First-principles data

SnPbCs$_{2}$Br$_{6}$ (No. 83), at 4 GPa
functional: HSEsol
calculated band gap: 0.7 eV

Zn3GeO4 (Cm)
functional: revTPSS
calculated band gap: 0.0 eV

TiHfPb$_{2}$O$_{6}$ (No. 123), at 9 GPa
functional: HSE06
calculated band gap: 2.8 eV

21R-silicon carbide
functional: r2SCAN
calculated band gap: 2.2 eV
experiment: band gap 2.85 eV (21R, indirect, exciton energy gap, free-exciton binding energy not added, low temperature, optical absorption and luminescence)

H$_{2}$MnO$_{2}$, two-dimensional structure, +2% biaxial strain in its plane
functional: HSE06
calculated band gap: 2.0 eV

HgPb$_{2}$SeTe$_{2}$ (No. 156)
functional: rSCAN
calculated band gap: 0.8 eV

AlGa$_{3}$O$_{6}$ (No. 8), at 4 GPa
functional: PBE0@PBE
calculated band gap: 5.1 eV
experiment: Al0.5Ga1.5O3 (alloy, monoclinic beta, C2/m): band gap 5.15 eV (film, XPS energy loss onset)

AgAl3 (R-3m)
functional: PBEsol
calculated band gap: 0.0 eV

Sn$_{2}$HfO$_{6}$ (No. 164)
functional: HSE06@PBE
calculated band gap: 2.9 eV

α-gallium phosphate
functional: PBEsol
calculated band gap: 4.3 eV
experiment: band gap 7.1 eV

MgO, sheet
functional: PBEsol
calculated band gap: 3.0 eV

Sr2ZrRuO6 (I4/m)
functional: PBEsol
calculated band gap: 0.0 eV

CoVSi (No. 216), +2% biaxial strain in the (001) plane
functional: PBEsol
calculated band gap: 0.4 eV

Li2NiTiS4 (P2/m), +1% uniaxial strain along [001]
functional: PBEsol
calculated band gap: 0.0 eV

wurtzite GaP (P63mc)
functional: AM05
calculated band gap: 1.3 eV
experiment: GaP (P63mc): band gap 2.19 eV (nanostructure, film, 10 K, photoluminescence excitation)

Al$_{2}$GaLuO$_{6}$ (No. 146)
functional: HSE06@PBE
calculated band gap: 5.6 eV

AgCsO (No. 139), at 2 GPa
functional: r2SCAN+rVV10
calculated band gap: 1.6 eV

Ga$_{4}$PNSb$_{2}$ (No. 82)
functional: LDA
calculated band gap: 0.3 eV

InTi (No. 123), +1.5% uniaxial strain along [100], other dimensions held
functional: PBE
calculated band gap: 0.0 eV

V$_{4}$SrNa$_{2}$O$_{12}$ (No. 125)
functional: HSE06
calculated band gap: 4.5 eV

SrCaFeBiO6 (F-43m)
functional: PBEsol
calculated band gap: 0.0 eV

AlInO$_{3}$ (No. 160)
functional: AM05
calculated band gap: 2.0 eV

perovskite magnesium metagermanate (No. 62), -3% uniaxial strain along [001]
functional: PBE+D3
calculated band gap: 2.7 eV
experiment: unstrained MgGeO3 (Pbca): optical gap 5.68 eV (polycrystal, 295 K, diffuse reflectance)

PdCoSi$_{2}$ (No. 4), -4.5% biaxial strain in the (001) plane, other dimensions held
functional: PBEsol
calculated band gap: 0.0 eV

Zr$_{2}$HfO$_{6}$ (No. 139)
functional: SCAN
calculated band gap: 3.9 eV

MgCaPI (No. 160)
functional: PBE+D3(BJ)
calculated band gap: 1.8 eV

Hf$_{2}$CO (No. 166)
functional: LDA (VWN)
calculated band gap: 0.0 eV

FeCrB7C (Pm)
functional: PBEsol
calculated band gap: 0.0 eV

BST50 (No. 123)
functional: AM05
calculated band gap: 1.8 eV
experiment: Ba0.5Sr0.5TiO3 (alloy, Pm-3m): optical gap 3.2 eV (film, spin-coated at 8000 rpm on Si(100), annealed 850 C, reflectance Tauc plot)

indium fluoride (No. 164), at 12 GPa
functional: LDA
calculated band gap: 3.5 eV
experiment: InF3 (R-3c) at ambient pressure: band gap 8.2 eV

hexagonal GST-147 (No. 164), +2% biaxial strain in the (0001) plane
functional: PBE0@PBE
remark: doubtful: the step to a band edge, which was taken from another method's bands, may not hold here
calculated band gap: 0.6 eV
experiment: GeSb4Te7 (amorphous): optical gap 0.5 eV (film, optical transmission)

PtHfSe$_{4}$ (No. 10), +0.5% uniaxial strain along [001]
functional: PBE+rVV10L
remark: doubtful: the gap is so narrow that the bands may be crossed or inverted
calculated band gap: 0.0 eV